Task: estimate the PBEsol result for MnRuBiP3 (Pm).
Answer: electronic density of states near the Fermi level (within about 0.4 eV) 0.479 states/eV per atom and excess enthalpy over a mechanical mixture of P2/m MnRuP<sub>4</sub> and P2/m MnRuBi<sub>4</sub> 155.5 meV atom⁻¹

Q: What does SevenNet-l3i5+D3(BJ) (machine-learned potential) give for WMoS<sub>2</sub>Se<sub>2</sub> (C2/m)?
A: The compression modulus is 59 GPa.

Q: What does HSE06 give for a selenium-on-nitrogen substitution (4-fold site) in Hf<sub>2</sub>N<sub>2</sub>O (P2<sub>1</sub>/m) (1 in every 16 substituted)?
A: The calculated largest eigenvalue gap in the neighborhood of the Fermi level is 1.963 eV and the calculated energy gap between occupied and unoccupied states is 0.000 eV.

Q: What does PBEsol give for RbTlZn<sub>2</sub>Sb<sub>2</sub>(11-20) surface (P-3m1) (t<sub>film</sub> = 6.8 Å)?
A: The EA is 3.38 eV.

Q: What does AM05 give for a neutral antimony-on-phosphorus antisite in Ga<sub>6</sub>PAs<sub>2</sub>Sb<sub>3</sub> (P3m1) (48-site supercell, all Δμ = 0 relative to the elemental phases) (remark: doubtful: it includes the strain energy of another functional's geometry)?
A: The defect formation energy is 0.34 eV.

Task: estimate the LDA result for Cd substituting for Zn in a sheet of ZnPS3 (1 in 6).
Answer: ionization potential 6.46 eV

Task: estimate the PET-OMAD-S (machine-learned potential) result for AuCu<sub>8</sub> (I4/mmm) (remark: without LO-TO splitting).
Answer: highest phonon wavenumber at q = 0 (without LO–TO splitting) 232 cm⁻¹

Q: What does PBEsol+SOC give for MnCo<sub>4</sub>Al<sub>5</sub>(110) surface (P4/mmm) (t<sub>film</sub> = 4.0 Å)?
A: The work function φ is 4.74 eV.

Task: estimate the PBEsol result for Au<sub>6</sub>Cu<sub>7</sub> (R-3m).
Answer: electronic density of states near the Fermi level (within about 0.4 eV) 0.319 states/eV per atom, shear modulus (VRH average) 28.75 GPa, modulus of elasticity (Hill average) 81.52 GPa, C<sub>11</sub> 201.0 GPa, C<sub>12</sub> 148.0 GPa and C<sub>13</sub> 129.1 GPa

Q: What does r²SCAN give for a (100)-oriented slab of WIr<sub>3</sub> (thickness ≈ 9 Å, indexed as {0001} in the underlying hexagonal cell)?
A: The electronic density of states near the Fermi level (within about 0.2 eV) is 0.710 states/eV per atom.

Task: estimate the LDA result for an iridium-on-mercury substitution in cinnabar-type mercuric selenide (P3<sub>2</sub>21) (1 in every 12 substituted).
Answer: substitution energy 1.29 eV

Task: estimate the r²SCAN result for a copper-on-nickel substitution (next to 9 Ni and 3 Pd) in Co<sub>4</sub>Pd<sub>3</sub>Ni<sub>3</sub> (P3m1) (16.7% Cu-doped).
Answer: electronic density of states near the Fermi level (within about 0.4 eV) 0.943 states/eV per atom, spin polarisation in the vicinity of the Fermi level -68.09 %, total spin magnetic moment of the cell 21.38 μB and maximum local spin moment 2.145 μB

Task: estimate the r²SCAN result for K<sub>2</sub>HfH<sub>6</sub>(10-10) surface (P-62m) (t<sub>film</sub> = 21.7 Å).
Answer: ionization potential 4.06 eV

Q: What does r²SCAN give for Mg substituting for Bi (site 1 of 2) in MnBi2GeS6 (R3) (1 in 6) (remark: not the ground state; doubtful: the run may have ended in a false, metastable or unconverged electronic or spin state)?
A: The a-axis lattice constant is 6.628 angstrom, the c-axis lattice parameter is 17.39 angstrom and the ΔV<sub>atom</sub>/V<sub>atom</sub> is -3.309 %.

Q: What does AM05 give for Pt substituting for Ag in AgGeTaO5 (C2/c) (1 in 4) (remark: doubtful: it includes the strain energy of another functional's geometry)?
A: The substitution energy is 2.97 eV.

Q: What does PET-OMat-S (machine-learned potential) give for a neutral antimony-site vacancy in YCu<sub>2</sub>Sb<sub>2</sub>S<sub>2</sub>O<sub>4</sub> (I4/mmm) (44-site supercell, all Δμ = 0 relative to the elemental phases) (remark: doubtful: it includes the strain energy of another functional's geometry)?
A: The defect formation energy is 2.96 eV.

Q: What does PET-OMat-S (machine-learned potential) give for a neutral carbon-site vacancy (next to 6 V) in TiVInC (P-3m1) (32-site supercell, all Δμ = 0 relative to the elemental phases)?
A: The defect formation energy is 2.88 eV.

Task: estimate the HISS result for the (11-20) surface of TiNiAl2 (P3m1) (9.8 Å film).
Answer: calculated E<sub>gap</sub> 0.00 eV

Q: What does HSE06 give for a neutral strontium-on-bismuth antisite in Sr<sub>6</sub>PtBi<sub>2</sub> (P-62m) (27-site supercell, all Δμ = 0 relative to the elemental phases) (remark: doubtful: it includes the strain energy of another functional's geometry)?
A: The defect formation energy is 3.93 eV.

Q: What does HSE06 give for Li2BaSiSTe2Se (Cm) (remark: doubtful: it includes the strain energy of another functional's geometry)?
A: The formation energy per atom is -1.22 eV/atom.

Q: What does MACE-MPA-0 (machine-learned potential) give for Mn substituting for Co in Cr2Rh9Co (P4/mmm) (1 in 4)?
A: The substitution energy is -0.76 eV.

Q: What does r²SCAN give for a (001)-oriented slab of TiRh (approximately 8 Å thick, with Au on the outermost Rh sites)?
A: The electronic density of states near the Fermi level (within about 0.2 eV) is 0.708 states/eV per atom, the spin polarisation in the vicinity of the Fermi level is -4.02 % and the maximum local spin moment is 0.628 μB.

Q: What does MVS give for V<sub>2</sub>Al<sub>3</sub> (P4<sub>1</sub>32)?
A: The electronic density of states near the Fermi level (within about 0.4 eV) is 0.743 states/eV per atom.

In the lab, Co (cubic close-packed (fcc), nanocrystalline, Fm-3m) shows an ordered moment of 1.8 μB (film, 21.6 nm, for Co, 300 K, SQUID magnetometry).
Task: estimate the HSE06 result for β-cobalt.
Answer: electronic density of states near the Fermi level (within about 0.4 eV) 0.424 states/eV per atom, spin polarisation in the vicinity of the Fermi level -60.65 % and maximum local spin moment 1.968 μB